{"formula": "trigonal Co2AgAl3", "sg": "P3m1", "xc": "TPSS", "calculated band gap [eV]": 0.00}
{"formula": "triclinic C16H15", "sg": "P-1", "xc": "r2SCAN+D4", "remark": "doubtful: the cell isn't fully relaxed", "calculated Eg (direct) [eV]": 1.151}
{"formula": "orthopyroxene MgGeO3", "case": "ε_biax = -2.25% in the (001) plane", "experiment": "unstrained MgGeO3 (Pbca): optical gap 5.68 eV (polycrystal, 295 K, diffuse reflectance)", "xc": "rev-vdW-DF2", "calculated Eg (direct) [eV]": 3.271}
{"formula": "ScRh4In3", "sg": "R-3m", "case": "+2.25% shear strain between [1-100] and [0001]", "xc": "hybrid DFT (HSE06)", "calculated band gap [eV]": 0.00}
{"formula": "triclinic MnZnF4", "sg": "P-1", "xc": "hybrid DFT (HSE06)", "remark": "not the ground state", "G_VRH [GPa]": 30.72, "Young's modulus (Voigt–Reuss–Hill average) [GPa]": 82.83, "maximum local spin moment [Bohr magnetons]": 4.453, "ν_VRH": 0.348, "longitudinal acoustic velocity (polycrystalline average) [km/s]": 5.467, "transverse sound velocity vt of the polycrystalline aggregate [km/s]": 2.639}
{"formula": "tetragonal Mg4Sb2N", "sg": "I4/mmm", "case": "fixed Mg4Bi2N cell", "xc": "HSE03", "density of states within about 0.2 eV of the Fermi energy [states/eV per atom]": 0.342}
{"formula": "orthorhombic AlSF", "sg": "Amm2", "xc": "SevenNet-l3i5+D3(BJ) (machine-learned potential)", "formation energy from the elements [eV per atom]": -1.78}
{"formula": "orthorhombic CO2", "sg": "Pbcn", "case": "at 6 GPa", "experiment": "CO2 (Pa-3) at ambient pressure: volume 14.82 Å³/atom (150 K, diffraction)", "xc": "r2SCAN+D3(BJ)", "average volume per atom [Å3/atom]": 10.8}
{"formula": "Fe3Zn", "sg": "Fm-3m", "xc": "SevenNet-l3i5 (machine-learned potential)", "remark": "doubtful: the cell is unstable against strain in DFT", "elastic modulus C11 [GPa]": 195.8, "elastic modulus C12 [GPa]": 198.9, "elastic modulus C44 [GPa]": 54.98}
{"formula": "TiNb2Ge2", "sg": "P4/mbm", "xc": "PET-OMat-S (machine-learned potential)", "compression modulus [GPa]": 165}
{"formula": "trigonal In2Al4As5Bi", "sg": "P3m1", "case": "ε_biax = -1.5% in the (0001) plane", "xc": "hybrid DFT (HSE06)", "εzz (z normal to the (0001) plane) [%]": 0.829}
{"formula": "tetragonal La2MnRu3As4", "sg": "P-4m2", "xc": "DFT (r2SCAN)", "volumetric mass density [g/cm^3]": 8.225, "⟨dNN⟩ [Å]": 2.637, "cell parameter a [Å]": 4.330, "lattice constant c [Å]": 10.07, "mean distance between the Ru site and its first-shell neighbors [Å]": 2.493}
{"formula": "tetragonal Ti3Pd5", "sg": "P4/mmm", "case": "uniaxially strained by +2.4% along [100], zero transverse strain", "xc": "AM05", "density of states within about 0.2 eV of the Fermi energy [states/eV per atom]": 0.715}
{"formula": "tetragonal Np", "sg": "P4/nmm", "case": "ε_biax = +2% in the (001) plane", "xc": "DFT (r2SCAN)", "density of states within about 0.2 eV of the Fermi energy [states/eV per atom]": 2.175, "avg. Fermi velocity vF [10⁵ m/s]": 2.054, "E_strained − E_unstrained [meV per atom]": 24.07, "direction-averaged in-plane stress σip (positive for tension) [GPa]": 9.632}
{"formula": "KSbSeTe", "sg": "R3m", "xc": "DFT-PBEsol", "formation energy from the elements [eV per atom]": -0.60}
{"formula": "orthorhombic NbRhCu2Ni2", "sg": "Imm2", "xc": "MVS", "density of states within about 0.2 eV of the Fermi energy [states/eV per atom]": 0.671}
{"formula": "tetragonal ZrPd5Ga", "sg": "P4/mmm", "case": "-2% [001] uniaxial strain", "xc": "HISS", "density of states within about 0.2 eV of the Fermi energy [states/eV per atom]": 0.140, "uniaxial normal stress (compression negative) [GPa]": -3.287}
{"formula": "orthorhombic TaZr2TiN2", "sg": "Amm2", "xc": "DFT-PBEsol", "reflectance (589 nm) [%]": 50.89, "589 nm refractive index": 3.356, "589 nm extinction coefficient": 2.891, "193 nm refractive index": 1.838, "193 nm extinction coefficient": 2.148}
{"formula": "cubic AgBaCoH6", "sg": "F-43m", "xc": "r2SCAN-L", "effective mass of electrons [m_0]": 1.08}
{"formula": "trigonal HfZr2Se6", "sg": "P-31c", "case": "ε_biax = +2% in the (0001) plane", "xc": "r2SCAN+D3(BJ)", "average volume per atom [Å3/atom]": 26.2}
{"formula": "monoclinic WV3P4", "sg": "Pm", "xc": "PET-OMat-S (machine-learned potential)", "compression modulus [GPa]": 180}
{"formula": "trigonal ReCl6", "sg": "P-31m", "case": "ε_biax = +2% in the (0001) plane", "xc": "DFT (LDA)", "total magnetic moment per atom [Bohr magnetons per atom]": 0.00}
{"formula": "Ta2MnPd9", "sg": "P4/mmm", "xc": "PET-OMat-S (machine-learned potential)", "compression modulus [GPa]": 175}
{"formula": "zinc-blende BeS", "sg": "F-43m", "case": "+0.75% biaxial strain in the (111) plane", "xc": "optPBE-vdW", "hole effective mass (harmonic mean over directions) [m_0]": 0.512, "E_strained − E_unstrained [meV per atom]": 1.091, "direction-averaged in-plane stress σip (positive for tension) [GPa]": 1.639}
{"formula": "Ag12Al5Zn", "sg": "P-62m", "xc": "DFT (r2SCAN)", "volumetric mass density [g/cm^3]": 8.419, "⟨dNN⟩ [Å]": 2.744, "average distance from the Zn site to its 11 nearest neighbors [Å]": 2.782}
{"formula": "hexagonal SrCd3Ga2", "sg": "P6/mmm", "xc": "AM05", "formation energy from the elements [eV per atom]": -0.25}
{"formula": "monoclinic C4H12Cl2PtS2", "sg": "P21/c", "case": "at 1.5 GPa", "xc": "vdW-DF-C09", "calculated band gap [eV]": 2.49}
{"formula": "monoclinic SbNO", "sg": "Cc", "xc": "mTASK", "hole effective mass (harmonic mean over directions) [m_0]": 3.103}
{"formula": "hexagonal Y3Pd2In3", "sg": "P-62m", "case": "ε_biax = -0.8% in the (0001) plane", "xc": "PET-MAD-S 1.6 (machine-learned potential)", "E_strained − E_unstrained [meV per atom]": 0.904, "direction-averaged in-plane stress σip (positive for tension) [GPa]": -0.766}
{"formula": "rhombohedral V3Mn4Ga", "sg": "R-3m", "xc": "DFT-PBEsol", "average volume per atom [Å3/atom]": 11.6}
{"formula": "tetragonal W4Ni", "sg": "I4/m", "case": "fixed Fe4Ni cell", "xc": "DFT (r2SCAN)", "remark": "doubtful: the average over energy may be far from the value at the Fermi level itself, and can even change the other way", "density of states within about 0.2 eV of the Fermi energy [states/eV per atom]": 0.686}
{"formula": "rhombohedral Ag3In2Sn3", "sg": "R-3m", "xc": "MS0", "calculated band gap [eV]": 0.00}